DFT results

We ran PBEsol on Sc6Bi2SbSe3 (C2/m) and found that its theoretical bandgap is 0.00 eV.

When Sc5HfN6 (C2/m) (-1.5% uniaxial strain along [100], other dimensions held) is calculated with HSE06, the theoretical bandgap is 0.00 eV.

We ran MGGAC on Ga2Al5P4As3 (R3m) (on the lattice of In2Al5P4As3) and found that its theoretical bandgap is 2.09 eV.

When Au2ZnSiSeTe3 (P1, triclinic) is calculated with HSE06, the theoretical bandgap is 1.24 eV.

When Hg3Zn3SeTe5 (P3m1, trigonal) is calculated with rVV10, the theoretical bandgap is 0.00 eV.

When GaP0.75As0.25 (alloy, F-43m) is measured, the band gap is 2.12 eV (300 K, indirect, single-crystal epitaxial film, optical measurement). We ran DD-RSH-CAM on ordered GaP0.75As0.25 (R3m, rhombohedral) and found that its theoretical bandgap is 2.19 eV.

We ran PBEsol on La2CuP2O (C2/m, monoclinic) (-1.5% isotropic strain within the (001) plane) and found that its theoretical bandgap is 0.00 eV.

When Zr2I5Br (Amm2) is calculated with vdW-DF3-opt2, the theoretical bandgap is 0.00 eV.

As measured, ZnAs2 (P21/c) has a band gap of 0.92 eV. When zinc diarsenide (ZnAs2) (I4122, tetragonal) is calculated with HSE06, the theoretical bandgap is 1.08 eV.

When MgZrHg (P4/nmm, tetragonal) is calculated with HSE06, the theoretical bandgap is 0.00 eV.

We ran SCAN+rVV10 on Nb2V2Cr6CoNi (P2/m, monoclinic) and found that its theoretical bandgap is 0.00 eV.

Measurements on WS2 (P-6m2) find an optical gap of 2.0 eV (film, 1 layer, photoluminescence). We ran HSE06+D3 on tungsten(IV) sulfide (WS2) (P-6m2, hexagonal) (under an applied pressure of 1.5 GPa) and found that its theoretical bandgap is 1.86 eV.

When Gd3SbO3 (C2/m) (at 20 GPa) is calculated with HISS (remark: not the ground state), the theoretical bandgap is 1.21 eV.

We ran DSH on LiYbTe2 (R-3m, rhombohedral) (remark: 4f levels left out) and found that its theoretical bandgap is 1.76 eV.

When SrMgLiSi2 (P42/mmc, tetragonal) (keeping the SrMgZnSi2 lattice) is calculated with TM, the theoretical bandgap is 0.00 eV.

We ran GW (G₀W₀@PBE) on CsCl3 (R-3m, rhombohedral) and found that its theoretical bandgap is 5.86 eV.

When La2TaNbO8 (P2, monoclinic) (sheared by +0.75% between the [100] and [010] axes) is calculated with evGW0@PBEsol, the theoretical bandgap is 5.81 eV.

We ran r2SCAN on Y6In3O2 (I4/mmm) (+2.4% biaxial strain in the (001) plane, other dimensions held) and found that its theoretical bandgap is 0.00 eV.

We ran r2SCAN on LiMgIr4Sn4 (Pmm2, orthorhombic) (+1.5% isotropic strain within the (001) plane) and found that its theoretical bandgap is 0.00 eV.

When SnTiF6 (Fm-3m, cubic) is calculated with HSE06, the theoretical bandgap is 3.80 eV.

We ran r2SCAN on NaClF (I4/mmm) (+1.6% biaxial strain in the (110) plane, other dimensions held) and found that its theoretical bandgap is 2.29 eV.

We ran PBE0-1/3+SOC on Cd2Hg2STe3 (P3m1) and found that its theoretical bandgap is 1.06 eV.

We ran PBE0 on Ca4Hf3O10 (I4/mmm, tetragonal) (keeping the Sr4Hf3O10 lattice) and found that its theoretical bandgap is 5.72 eV.

When In2Ga3AlAs6 (C222, orthorhombic) (under biaxial strain of +3% in the (001) plane, other dimensions fixed) is calculated with HSE06, the theoretical bandgap is 0.64 eV.

When Pb5ZnSeTe5 (P3m1, trigonal) is calculated with HSE06, the theoretical bandgap is 1.05 eV.

We ran PBEsol on Ga5Sb3N5As3 (Pm, monoclinic) (keeping the Ga5Al3N5As3 lattice) and found that its theoretical bandgap is 0.00 eV.

In experiments on unstrained BaZrN2 (P4/nmm), the band gap is 1.97 eV (polycrystal, optical absorption edge). When BaZrN2 (P4/nmm, tetragonal) (+1.5% uniaxial deformation along [001]) is calculated with DSH, the theoretical bandgap is 2.40 eV.

We ran HSE12s+SOC on VIr4Si5 (P3m1, trigonal) and found that its theoretical bandgap is 0.00 eV.

In the lab, CsInSe2 (phase not stated) shows a band gap of 2.81 eV. When CsInSe2 (C2/c, monoclinic) is calculated with r2SCAN, the theoretical bandgap is 2.51 eV.

We ran PBEsol on Sc2AlSb (Cmcm, orthorhombic) and found that its theoretical bandgap is 0.00 eV.

Experiment gives unstrained FeS (phase not stated) a band gap of 0.1 eV. We ran HSE06 on iron monosulfide (FeS) (P-6m2, hexagonal) (keeping the TiS lattice) and found that its theoretical bandgap is 0.00 eV.

When monochlorogermane (GeH3Cl) (Cmc21, orthorhombic) (+2% isotropic strain within the (001) plane) is calculated with HSE06+D3, the theoretical bandgap is 6.15 eV.